DFT results

Compound	Space group	System	Functional	Remark	Result	experiment
Gd$_7$YNb$_8$O$_{32}$	C2, monoclinic	-	r²SCAN	the magnetic order is undecided	net magnetic moment μ 0.15 μB per atom	-
CuTa$_2$Te$_4$	Pm, monoclinic	-	r2SCAN+rVV10	-	net magnetic moment μ 0.00 μB per atom	-
Li5MgPb3	P3m1	(0001) surface	r²SCAN	-	surface energy 0.38 J m-2	-
SmTiGe	I4/mmm, tetragonal	-	r²SCAN	4f moments left out	maximum on-site magnetic moment 1.03 Bohr magnetons; magnetic polarization J 0.34 T; magnitude of the spin polarisation of the Fermi-level density of states 31 %; magnetic energy difference ΔE = E$_{other}$ − E$_{FM}$ (lowest-energy other order) 21 meV per magnetic atom	-
MnMoB2	Pmmn	-	r²SCAN	-	net magnetic moment μ 0.57 μB per atom	-
ZrCuSiP	P4/nmm, tetragonal	(103) surface plane	r²SCAN	-	vacuum work function 4.21 eV	-
TiPtSi	Pnma, orthorhombic	-	r²SCAN	-	G 105 GPa; E 268 GPa	-
ordered HgSe$_{0.25}$S$_{0.75}$	Pmn2$_1$, orthorhombic	(230) surface plane	r2SCAN+rVV10	perhaps lowered by a distortion	surface energy 0.27 J m-2	-
CaMgPb	Pnma, orthorhombic	(112) surface plane	r2SCAN+rVV10	-	vacuum work function 3.66 eV	-
zirconium triselenide	P2$_1$/m, monoclinic	-	optB86b-vdW	-	net magnetic moment μ 0.00 μB per atom	-
Ta$_2$NbC$_2$	R$\bar{3}$m, rhombohedral	(01$\bar{1}$5) surface plane, slab: large	RPBE	-	adsorption energy of atomic hydrogen at the GGA-RPBE level -1.02 eV	-
chalcopyrite ZnSnP2	I-42d	(102) surface	the study of adsorption in HSE06 (starting from r2SCAN's structures)	-	HSE06 adsorption energy of CO -0.90 eV	-
Cd$_4$Zn$_{11}$TiSe$_{16}$	I$\bar{4}$2m, tetragonal	-	r²SCAN	-	calculated energy gap 0.05 eV	-
CeTi2O6	C2/c	-	r²SCAN	-	mean atomic volume 11.8 Å3/atom	volume 12.28 Å³/atom (diffraction)
ordered NiGe$_{0.125}$Si$_{0.875}$	P$\bar{1}$, triclinic	(100) surface plane, NSP calculation	r²SCAN	-	surface energy 1.83 J m-2	-
KSbSe$_2$	P$\bar{1}$, triclinic	-	r2SCAN+rVV10	-	G 11 GPa; E 28 GPa	-
ordered Ga$_{0.75}$Al$_{0.25}$P	P$\bar{4}$3m, cubic	-	r2SCANh	-	calculated minimum direct energy gap 2.40 eV; calculated band gap with SOC 2.33 eV; D$_{calc}$ 3.69 g/cm³; energy relative to competing phases 4 meV atom⁻¹	-
ZnSc$_6$S$_4$	Cmcm, orthorhombic	-	r²SCAN	-	G 53 GPa; E 134 GPa	-
SrGeO$_4$H$_2$	I$\bar{4}$2d, tetragonal	-	HSE	-	calculated minimum direct energy gap 6.25 eV; calculated band gap with SOC 6.16 eV	-
La2MoO6	I-42m	-	HSE	-	calculated minimum direct energy gap 5.15 eV	band gap 3.65 eV (powder, absorption edge from reflection spectrum)
AgScSe$_2$	R3m, rhombohedral	-	r2SCAN+rVV10	-	mean atomic volume 23.4 Å3/atom	-
Y$_2$Pd$_5$Cu$_5$	Pmmm, orthorhombic	-	r²SCAN	-	ΔH$_f$ -0.50 eV per atom	-
CdAsO$_2$Cl	P2$_1$/m, monoclinic	-	r2SCAN+rVV10	-	equilibrium crystal shape (ECS) elongation 1.22; Wulff shape flatness 1.306; Wulff area ratio A$_{hkl}$/A$_{total}$ for the dominant form 24 %; average surface energy γ$_{avg}$ of the Wulff particle 0.45 J m-2; energy of formation of a 5 nm nanocrystal -1.297 eV per atom; sphericity of the Wulff shape 0.90	-
Zn2V2O7	Fd-3m	(211) surface	r²SCAN	perhaps lowered by a distortion	surface energy 0.50 J m-2	-